Computed values

| crystal | space group | system | theory | remark | result | experiment |
|---|---|---|---|---|---|---|
| Bi2Te | P-3m1 | Sn substituting for Bi (site 2 of 3), 1 in 24 | r²SCAN+D3(BJ) | - | unit-cell parameter a 4.447 Å; length of lattice vector c 18.27 Å; average distance from the dopant site to its 6 nearest neighbors 3.157 Å; relative change in mean atomic volume -0.760 % | - |
| cubic ZrPtZn2(110) surface | F-43m | 6.7 Å film | HSE06 | - | calculated bandgap energy 0.00 eV | - |
| V2ZnN | P63/mmc | (10-10) surface, 7.4 Å film | AM05 | doubtful: it includes the strain energy of another functional's geometry | surface energy σ 2.95 J m-2 | - |
| monoclinic KLuW2O8 | C2/c | neutral Lu self-interstitial, 48-atom cell, from the pure elements | PBEsol | doubtful: the cell isn't fully relaxed | defect formation energy 0.75 eV | - |
| tetragonal Pt8Te | I4/mmm | neutral Pt monovacancy (next to 11 Pt and 1 Te), 27-atom cell | HSEsol | - | D(E) averaged from about 0.4 eV below to about 0.4 eV above E_F 0.676 states/eV per atom | - |
| Zn6S2TeSe3 | P1 | - | PET-MAD-S 1.6 (machine-learned potential) | - | formation energy from the elements -0.86 eV atom⁻¹ | - |
| orthorhombic HfZr4CN4(010) surface | Imm2 | 4.6 Å film | HSE06 | - | calculated bandgap energy 0.00 eV | - |
| CaZrF6 | Cmme | - | r²SCAN50 | - | calculated largest energy gap near the Fermi level 12.81 eV; calculated ε(lowest unoccupied) − ε(highest occupied) 12.81 eV | - |
| CsCdAs | - | (100) film, about 9 Å thick (on the ordered crystal's own axes), with Bi for the outermost As | HSE06 | - | CBM depth below vacuum 2.40 eV | - |
| tetragonal MgCu2GeSe4 | I-42m | - | HISS | - | effective mass of electrons 0.17 mₑ | - |
| hexagonal Hf2Pt3Ni3 | P6_3/mmc | - | r²SCAN+rVV10 | - | D(E) averaged from about 0.4 eV below to about 0.4 eV above E_F 0.191 states/eV per atom | - |
| PbF3 | - | (001) film, about 9 Å thick | r2SCAN | - | CBM depth below vacuum 5.42 eV | - |
| rhombohedral CoAg2Al2(11-20) surface | R3m | 4.2 Å film | MACE-MPA-0 (machine-learned potential) | - | surface energy σ 1.04 J m-2 | - |
| monoclinic Hf4NbS10 | C2/m | substitutional Sb impurity at the S site (site 3 of 5), 1 in 30 | MS-B86bl | doubtful: the cells may differ in a second way, such as a distortion that only some of them made, so their differences needn't come from the stated change | D(E) averaged from about 0.4 eV below to about 0.4 eV above E_F 0.173 states/eV per atom | - |
| MgCu2SiS3Se | Cm | - | HSE06 | - | cell volume per atom 19.6 Å³ per atom | - |
| tetragonal YAsTe | P4/nmm | neutral Te monovacancy, 48-atom cell | r2SCAN | - | D(E) averaged from about 0.4 eV below to about 0.4 eV above E_F 0.220 states/eV per atom | - |
| FeNb2S6 | C2/m | - | rVV10 | - | cell volume per atom 19.6 Å³ per atom | - |
| orthorhombic In6Ga2As4Sb3P | Fmm2 | - | PBEsol | - | cell volume per atom 28.7 Å³ per atom | - |
| tetragonal Ru2PtCuAl2(110) surface | P4/mmm | 6.4 Å film | HSE06 | - | calculated bandgap energy 0.00 eV | - |
| Al7As4Sb3 | Imm2 | neutral Sb-on-As antisite (site 1 of 2), 70-atom cell | HISS | - | calculated largest energy gap near the Fermi level 1.653 eV; calculated ε(lowest unoccupied) − ε(highest occupied) 1.653 eV | Al7As4Sb3 (alloy, F-43m): band gap 1.64 eV (film, photocurrent spectrum) |
| orthorhombic Sc4CSe2S | Cmmm | - | HSE06 | - | bulk modulus 102 GPa | - |
| monoclinic TiCr2MnO8 | Cm | - | r²SCAN+rVV10 | - | largest local magnetic moment (spin contribution) 2.527 μ_B; ΔH_mix relative to Cr3MnO8 (Cm) and Ti3MnO8 (Cm) -1.807 meV atom⁻¹ | - |
| Sr3MoO6 | R-3 | neutral Sr interstitial, 40-atom cell, from the pure elements | PBEsol | - | defect formation energy 0.61 eV | - |
| orthorhombic TiMo2Ge6 | C222 | substitutional Si impurity at the Ge site (next to 5 Ge, 2 Mo and 3 Ti), 1 in 24 | vdW-DF2 | doubtful: it includes the strain energy of another functional's geometry | substitutional energy -0.19 eV | - |